Computed values

Formula; Symmetry; System; Functional; Remark; Result; expt.
NiZnCl6; R-3, No. 148; in the unit cell of NiCuCl6; PBEsol+DMFT; -; "largest lasting moment of a d shell in the paramagnet 0.016 μB; largest instantaneous moment of a d shell 1.177 μB"; -
SrAuAs; P6_3/mmc, No. 194; -; r2SCAN; -; volume 25 Å³ per atom; -
Au2HgGeS3Se; Cm, No. 8; -; PET-OMAD-S (machine-learned potential); -; formation energy -0.1 eV per atom; -
Al3SbAs2; P-3m1; -; PBEsol; -; bulk modulus 79 GPa; -
C12H8O2S; C2/c, No. 15; at 1.5 GPa; rVV10; -; hole mass (harmonic mean over directions) 2.448 m_e; -
CaAg2Si2; I4/mmm, No. 139; (100)-plane biaxial strain: +2.4%; r2SCAN+rVV10; -; volume 19 Å³ per atom; -
AgPd5; C2/m, No. 12; -; PBEsol; -; density of states within about 0.2 eV of the Fermi level 1.658 states/eV per atom; -
SrCaNI; R3m, No. 160; -; PET-OMat-S (machine-learned potential); -; formation energy -1.2 eV per atom; -
ordered Hf0.2Ti0.8N; I4/mmm, No. 139; uniaxial [110] strain of +2.25%, laterally clamped; r2SCAN; -; "mean distance to the nearest neighbour 2.098 Å; shortest distance from Ti to its first shell of neighbours 2.059 Å; longest distance from Ti to its first shell of neighbours 2.282 Å"; -
Sc4AgZn2Al; C2/m; R-3m order; PET-MAD-S 1.6 (machine-learned potential); -; volume 19 Å³ per atom; -
HfTiVTa2C5; Pm, No. 6; +2.4% (001) biaxial strain, out-of-plane dimension fixed; PBEsol; -; theoretical band gap 0.0 eV; -
HfPt2; I4/mmm; -; PET-OMAD-S (machine-learned potential); -; lowest optical phonon at the zone centre (negative if imaginary) 94.34 cm⁻¹; -
Hf2NbAl; Cmcm, No. 63; -; MACE-MPA-0 (machine-learned potential); -; volume 19 Å³ per atom; -
LiIn7; Fm-3m, No. 225; -; SevenNet-l3i5 (machine-learned potential); without LO-TO splitting; highest zone-center phonon 144 cm⁻¹; -
La2AuCdSi2; P-6m2, No. 187; -; SevenNet-0 (machine-learned potential); -; "elastic constant C44 23.55 GPa; Poisson's ratio (Hill average) 0.367; longitudinal speed of sound in a polycrystal 3.754 km/s; transverse speed of sound in a polycrystal 1.722 km/s; elastic Debye temperature 198.8 K"; -
Ba2Sr2Se3Te; Pmmm, No. 47; (001)-plane biaxial strain: +1%; HSE06; -; volume 36 Å³ per atom; -
Si3N; Cmmm, No. 65; -; LAK; doubtful: it includes the strain energy of another functional's geometry; formation energy 0.5 eV per atom; -
Ruddlesden-Popper Sr2FeO4; -; parallel spin alignment; PBEsol; -; magnetic moment 0.5 μB per atom; -
Au5FCl4; I4/mmm; -; SevenNet-l3i5+D3(BJ) (machine-learned potential); -; formation energy 0.1 eV per atom; -
Ag2Pd2SbAs; P4mm, No. 99; -; r2SCAN; -; volume 18 Å³ per atom; -
Zr3CrIn2C2; P3m1, No. 156; -; r2SCAN; -; formation energy -0.6 eV per atom; -
K2CaPbBr6; Fm-3m, No. 225; -; HSE06; -; theoretical band gap 4.6 eV; -
ScPdGa; P6_3/mmc, No. 194; -; SevenNet-l3i5 (machine-learned potential); -; volume 17 Å³ per atom; -
C10H14MgN4O8; P-1, No. 2; -; rVV10; -; volume 9 Å³ per atom; volume 9.69 Å³/atom (293 K, diffraction)
TiSiO4 (titanium orthosilicate); Cmmm, No. 65; -; AM05; -; volume 9 Å³ per atom; -
LiHfCoGe; F-43m, No. 216; -; HSE06; -; volume 13 Å³ per atom; -
Rh10HfGe5; Pm, No. 6; -; PET-OMAD-S (machine-learned potential); without LO-TO splitting; highest zone-center phonon 267 cm⁻¹; -
MgAs4S8; P-1, No. 2; -; HLE17; -; density of states within about 0.4 eV of the Fermi level 0.310 states/eV per atom; -
InGa2Al3As6; P3m1; -; PBEsol; -; bulk modulus 68 GPa; -
Cd3Zn2Se4Te; R3m, No. 160; -; Stillinger-Weber (force field); without LO-TO splitting; highest zone-center phonon 312 cm⁻¹; -
NbNi7; Fm-3m, No. 225; -; PBEsol+DMFT; -; "largest lasting moment of a d shell in the paramagnet 0.352 μB; largest instantaneous moment of a d shell 1.742 μB; mass enhancement of the quasiparticles 1.771"; -
ZrZnPbAl; Pmmm; -1.6% biaxial strain in the (001) plane; r2SCAN; doubtful; mean Fermi velocity 6.051 10⁵ m/s; -